First-principles data

Formula; Space group; Case; Functional; Remark; Theoretical band gap [eV]; measured
Hf2Sn2PtSe10; P3m1; -; rev-vdW-DF2; doubtful: the gap is so narrow that the bands may be crossed or inverted; 0.0; -
ordered In₀.₁₂₅Ga₀.₈₇₅Se; P3m1; -; HSE06@PBE; -; 1.5; -
alpha-CsCl; Pm-3m; -; GW (G0W0 from PBE); -; 7.7; band gap 8.2 eV
TiSi₂O₆; C222; at 12 gigapascals; LAK; -; 5.0; -
TaZrC₂; P4/mmm; -; LDA (VWN); -; 0.0; -
KLiNb2O6; R3; on the lattice of LiAgNb2O6; HSE06@PBE; -; 5.7; -
BaSrHf2O6; R3m; -; rSCAN; doubtful; 4.3; -
Ta₂InLuO₈; P2; -1.5% biaxial strain parallel to (001); HSE06@PBE; -; 5.6; -
α-Cr₂O₃; -; (10-10)-plane biaxial strain: +2%, cell clamped out of plane; r²SCAN; -; 2.4; unstrained Cr2O3 (R-3c): band gap 3.3 eV (crystalline)
TaYO₄; P4/nbm; -; HSE06; -; 5.8; TaYO4 (P2/c): band gap 5.1 eV (powder, absorption edge and luminescence excitation)
h-BN; -; -; HSE06; -; 4.8; band gap 6.4 eV (hexagonal, approximate)
MnPBr; Pca2₁; (001)-layered antiferromagnetic order; PBE; -; 0.0; -